G₀W₀@r²SCAN predicts that orthorhombic O3Sb2 in Pccn, No. 56 (start: r²SCAN) has a smallest direct energy gap from single-shot GW with r²SCAN orbitals and eigenvalues of 3.50 eV and a minimum direct gap minus fundamental gap from G0W0 on top of r2SCAN of 0.00 eV. Experimentally, O3Sb2 (Pccn) has an optical gap of 3.32 eV (taking the transition as direct, at an unstated temperature, by diffuse reflectance, on a powder).

G₀W₀@r²SCAN gives orthorhombic Na3NbO4 in Pmn21, No. 31 a smallest direct energy gap from single-shot GW with r²SCAN orbitals and eigenvalues of 6.91 eV and a minimum direct gap minus fundamental gap from G0W0 on top of r2SCAN of 0.07 eV.

G₀W₀@r²SCAN predicts that K2CaGeCl6 in Fm-3m (start: r²SCAN) has a smallest direct energy gap from single-shot GW with r²SCAN orbitals and eigenvalues of 6.09 eV and a minimum direct gap minus fundamental gap from G0W0 on top of r2SCAN of 0.00 eV.

G₀W₀@r²SCAN predicts that monoclinic H3Na3O2 in Cm, No. 8 has a smallest direct energy gap from single-shot GW with r²SCAN orbitals and eigenvalues of 7.66 eV and a minimum direct gap minus fundamental gap from G0W0 on top of r2SCAN of 0.90 eV.

G₀W₀@r²SCAN gives monoclinic C2CaN2S2 in Pm, No. 6 (start: r²SCAN) a smallest direct energy gap from single-shot GW with r²SCAN orbitals and eigenvalues of 6.14 eV and a minimum direct gap minus fundamental gap from G0W0 on top of r2SCAN of 0.29 eV.

G₀W₀@r²SCAN gives AlPS4 in P222 (start: r²SCAN) a smallest direct energy gap from single-shot GW with r²SCAN orbitals and eigenvalues of 4.78 eV and a minimum direct gap minus fundamental gap from G0W0 on top of r2SCAN of 0.18 eV.

G₀W₀@r²SCAN gives orthorhombic NNbS in Pmmn, No. 59 (start: r²SCAN) a smallest direct energy gap from single-shot GW with r²SCAN orbitals and eigenvalues of 1.03 eV and a minimum direct gap minus fundamental gap from G0W0 on top of r2SCAN of 0.00 eV.

G₀W₀@r²SCAN gives tetragonal AuKSe2 in P4/mbm, No. 127 a smallest direct energy gap from single-shot GW with r²SCAN orbitals and eigenvalues of 2.13 eV and a minimum direct gap minus fundamental gap from G0W0 on top of r2SCAN of 0.32 eV.

G₀W₀@r²SCAN gives Ba2ScPaO6 in Fm-3m (start: r²SCAN) a smallest direct energy gap from single-shot GW with r²SCAN orbitals and eigenvalues of 6.43 eV and a minimum direct gap minus fundamental gap from G0W0 on top of r2SCAN of 0.21 eV.

G₀W₀@r²SCAN predicts that matlockite-type BaFI has a smallest direct energy gap from single-shot GW with r²SCAN orbitals and eigenvalues of 6.45 eV and a minimum direct gap minus fundamental gap from G0W0 on top of r2SCAN of 0.00 eV.

G₀W₀@r²SCAN gives MgCdO2 in Pna21 (start: r²SCAN) a smallest direct energy gap from single-shot GW with r²SCAN orbitals and eigenvalues of 3.37 eV and a minimum direct gap minus fundamental gap from G0W0 on top of r2SCAN of 0.00 eV.

G₀W₀@r²SCAN predicts that monoclinic AgCdN3O6 in C2, No. 5 has a smallest direct energy gap from single-shot GW with r²SCAN orbitals and eigenvalues of 4.88 eV and a minimum direct gap minus fundamental gap from G0W0 on top of r2SCAN of 0.50 eV.

G₀W₀@r²SCAN gives monoclinic BrO5ScZr2 in P21/m, No. 11 a smallest direct energy gap from single-shot GW with r²SCAN orbitals and eigenvalues of 4.97 eV and a minimum direct gap minus fundamental gap from G0W0 on top of r2SCAN of 0.05 eV.

G₀W₀@r²SCAN gives monoclinic NaO6VW in Cm, No. 8 (start: r²SCAN) a smallest direct energy gap from single-shot GW with r²SCAN orbitals and eigenvalues of 5.13 eV and a minimum direct gap minus fundamental gap from G0W0 on top of r2SCAN of 0.00 eV.

G₀W₀@r²SCAN gives rhombohedral perovskite AlLaO3 (start: r²SCAN) a smallest direct energy gap from single-shot GW with r²SCAN orbitals and eigenvalues of 6.16 eV and a minimum direct gap minus fundamental gap from G0W0 on top of r2SCAN of 0.11 eV. In experiments on it, the band gap is 5.6 eV (single crystal, optical measurement).

G₀W₀@r²SCAN predicts that hexagonal CdCsSb in P63/mmc, No. 194 (start: r²SCAN) has a smallest direct energy gap from single-shot GW with r²SCAN orbitals and eigenvalues of 0.57 eV and a minimum direct gap minus fundamental gap from G0W0 on top of r2SCAN of 0.00 eV.